Simulation summary

| Crystal | Space group | System | Functional | Result | experimental value |
|---|---|---|---|---|---|
| La$_4$ZnIn$_3$(001) surface | P4/mmm, #123 | terminated by La over Zn and, on the other side, terminated by In over La, In, La and In | r2SCAN meta-GGA | average surface energy 1.09 J/m²; mean surface stress (f$_{xx}$ + f$_{yy}$)/2 (tension positive) 0.4 N/m | - |
| Rb3Sb2Br9 | P21/c | Br vacancy, site 4e at 0.18 0.7 0.61 | HSE06 hybrid DFT | ε(+/0) − E$_v$ 1.52 eV; E$_c$ − ε(+/0) 1.23 eV; ε(0/-) − E$_v$ 2.09 eV; E$_c$ − ε(0/-) 0.67 eV | - |
| BaSrNiCu | R3m | - | r2SCAN+rVV10 | energy cost of exfoliation per unit area (ΔE$_{exf}$) 42.3 meV Å⁻²; exfoliation energy per atom 164 meV per atom; monolayer DOS at E$_F$ 0.83 per eV per atom; vacuum level difference between the two sides of the monolayer 0.07 eV; single-layer total magnetization 0.53 μB per formula unit | - |
| simple cubic Bi | Pm-3m | (111) surface, ending in Bi over Bi | r2SCAN+rVV10 | E$_{vac}$ − E$_F$ 4.22 eV | Bi (R-3m): work function = 4.23 eV (single crystal, (111) face, two-photon photoemission) |